Computed values

When the (11-20) surface of Cd2HgS2Te [P3m1] (6.4 Å film) is calculated with PBE, the electron affinity χ is 3.9 eV. We ran PBE on a neutral C vacancy (next to 3 Ti and 3 Zr) in ZrTi2C3 [P-3m1] (24-atom cell) and found that its N(E) within ~0.4 eV of E_F is 0.249 states/eV per atom. When a neutral O vacancy (next to 6 Mg) in Mg3ZnO4 [Pm-3m] (32-atom cell, from the pure elements) is calculated with PBE, the formation energy is 6.7 eV. When a (111)-oriented film of nickel disilicide (about 12 Å thick, with V for the outermost Si) is calculated with revPBE, the N(E) within ~0.2 eV of E_F is 0.583 states/eV per atom, the spin polarization P close to the Fermi level is 75.12 % and the maximum spin magnetic moment on a single atom is 1.631 μ_B. We ran LDA on Mo2Pt2SSe4Te3 [Pm] (remark: doubtful: it includes the strain energy of another functional's geometry) and found that its mixing energy relative to Mo4SSe4Te3 and Pt4SSe4Te3 in the Pm structure is 83.26 meV/atom. We ran PBEsol on L10 NiPd [P4/mmm] and found that its orientation-averaged ρλ product is 4.449 10⁻¹⁶ Ω m², its basal-plane ρλ is 4.417 10⁻¹⁶ Ω m² and its product of resistivity and electron mean free path along the c direction is 4.517 10⁻¹⁶ Ω m². We ran r²SCAN on Hf2O6Th [P-31m] and found that its a is 5.442 Å and its c is 4.950 Å. We ran PBE on a neutral O vacancy defect (next to 2 Ti and 1 V) in O4TiV [Cmmm] (24-atom cell) and found that its average outward breathing displacement of the defect's nearest neighbours is 0.283 Å and its max. displacement of host atoms is 0.313 Å. We ran r²SCAN on C3Hf2V [P2/m] and found that its a is 5.491 Å, its length of lattice vector b is 3.185 Å, its c is 7.767 Å and its conventional-cell β is 90.18 degrees. We ran PBEsol on the neutral F self-interstitial in F6VZr [I4/mmm] (32-atom cell, from the pure elements) and found that its formation energy is -2.8 eV. When the (10-10) surface of RuNi [R-3m] (6.0 Å film) is calculated with PBEsol, the specific surface energy is 2.9 J/m². We ran LDA on neutral Ga on the Al site (site 8 of 8) in Al11Ga [Amm2] (36-atom cell) and found that its N(E) within ~0.4 eV of E_F is 0.381 states/eV per atom. We ran r²SCAN on CNTi2 [R-3m] and found that its E_f is -1.5 eV/atom. When C substituting for N (site 3 of 6) in GaSc2Al3N6 [Amm2] (8.33% C) is calculated with PBEsol (remark: doubtful), the total spin magnetic moment of the cell is 0.432 μ_B and the maximum spin magnetic moment on a single atom is 0.100 μ_B. We ran LDA on AlIrRuTi [P4mm] and found that its N(E) within ~0.4 eV of E_F is 0.443 states/eV per atom. When AlAs2GaIn2P2 [Fmm2] is calculated with r²SCAN, the S-wave velocity of the polycrystalline material is 2.918 km s⁻¹ and the Debye temperature Θ_D from the average sound velocity is 334.3 K. When Nb on the Mo site in ordered W0.5Mo0.5Te2 [P-6m2] (1 in 4) is calculated with PBE (remark: doubtful: it includes the strain energy of another functional's geometry), the substitutional energy is -0.6 eV. In experiments on bulk GaInO3 (β-Ga2O3 type, C2/m), the band gap is 3.3 eV (approximate). We ran PBEsol on the (11-20) surface of GaInO3 [R3c] (10.5 Å film) and found that its calculated bandgap energy is 1.5 eV. We ran PBEsol on neutral Ge on the Si site (next to 5 Si and 5 W) in Ge2Si4W3 [Fmm2] (27-atom cell, from the pure elements) and found that its formation energy is 0.7 eV. We ran PBE on the (11-20) surface of θ-tantalum nitride [P-6m2] (5.9 Å film) and found that its specific surface energy is 3.0 J/m². In experiments on Si3N4 (amorphous), the band gap is 5.0 eV (298 K). When willemite-II silicon nitride is calculated with PBE0@PBE, the calculated widest band gap in the vicinity of the Fermi level is 6.242 eV and the calculated E_LUMO − E_HOMO is 6.242 eV. We ran r2SCAN+D3(BJ) on a free-standing 2D crystal of FSbSe2Sr [P4/nmm] (1 layer) and found that its E_f is -1.9 eV/atom. We ran HSE06 on a free-standing 2D crystal of Bi2Sb4Se8Te and found that its IP is 5.9 eV. When Ga2SeS [P63mc] is calculated with PBE+D3(BJ), the hole effective mass (harmonic mean over directions) is 0.322 mₑ. We ran AM05 on CoRuNi3Si10 [Imm2] (remark: doubtful: it includes the strain energy of another functional's geometry) and found that its E_f is -0.5 eV/atom. We ran r2SCAN+rVV10 on TiVP2Te6 [C2] and found that its magnetic moment is 0.1 μB per atom. When HfO4V [Pmn2_1] is calculated with HSE06, the calculated widest band gap in the vicinity of the Fermi level is 2.836 eV, the calculated E_LUMO − E_HOMO is 2.836 eV and the maximum spin magnetic moment on a single atom is 1.031 μ_B. We ran LDA on the (11-20) surface of Sn4GeSeTe4 [R3m] (4.4 Å film) and found that its IP is 4.9 eV. When Mg2SiGeO6 [Cm] is calculated with PBEsol, the hole effective mass (harmonic mean over directions) is 2.727 mₑ, the modulus of rigidity (Hill average) is 75.48 GPa, the Hill Young's modulus E_H is 189.5 GPa, the highest phonon frequency at q = 0 for the cell used in the calculation is 989.5 cm-1, the mixing energy relative to MgSiO3 and MgGeO3 in the C2/m structure is 10.61 meV/atom and the ν (Hill average) is 0.255. When the (001) surface of rock salt hafnium nitride (6.8 Å film) is calculated with LDA (remark: doubtful: it includes the strain energy of another functional's geometry), the specific surface energy is 1.9 J/m². In the lab, PbTe (Fm-3m) shows a volume of 33.61 Å³/atom (298 K, diffraction). When rock salt lead telluride is calculated with PBEsol, the cell volume per atom is 33 Å³/atom. When a sheet of LiOH [P4/nmm] (1 layer) is calculated with PBE+D3(BJ), the IP is 5.1 eV.